r2SCAN+rVV10 predicts that rock-salt PbPo has a mean atomic volume of 36.2 Å^3/atom. Experiment gives it a volume of 35.77 Å³/atom (diffraction).
r2SCAN meta-GGA predicts that rhombohedral Bi$_3$SbTe$_6$ (space group #160) has a mean atomic volume of 35.9 Å^3/atom.
r2SCAN+rVV10 predicts that rucklidgeite (PbBi2Te4) (space group R-3m) has a mean atomic volume of 34.6 Å^3/atom.
r2SCAN+rVV10 gives tetragonal SrMg$_4$Ag$_2$ intermetallic (space group #136) a mean atomic volume of 23.5 Å^3/atom.
r2SCAN+U predicts that triclinic Cu$_5$O$_{10}$P$_2$ (space group #2) has a mean atomic volume of 11.1 Å^3/atom. In experiments on Cu5O10P2 (P-1), the volume is 11.35 Å³/atom (diffraction).
r2SCAN meta-GGA gives orthorhombic thulium cobalt carbide (TmCoC$_2$) (space group #38) a mean atomic volume of 11.4 Å^3/atom.
r2SCAN+rVV10 predicts that tetragonal sodium yttrium telluride (NaYTe$_4$) (space group #125) has a mean atomic volume of 30.5 Å^3/atom.
r2SCAN meta-GGA gives orthorhombic chromium iron aluminum boride (CrFe$_2$AlB$_4$) (space group #47) a mean atomic volume of 8.5 Å^3/atom.
r2SCAN meta-GGA predicts that In2WO6 (space group P212121) has a mean atomic volume of 12.3 Å^3/atom.
r2SCAN meta-GGA predicts that rhombohedral titanium iridium sulfide (Ti$_{15}$IrS$_{32}$) (space group #160) has a mean atomic volume of 19.5 Å^3/atom.
r2SCAN meta-GGA predicts that tetragonal KCuSn$_3$ intermetallic (space group #107) has a mean atomic volume of 26.2 Å^3/atom.
r2SCAN0 gives Rb2HgF4 (space group I4/mmm) a mean atomic volume of 20.3 Å^3/atom.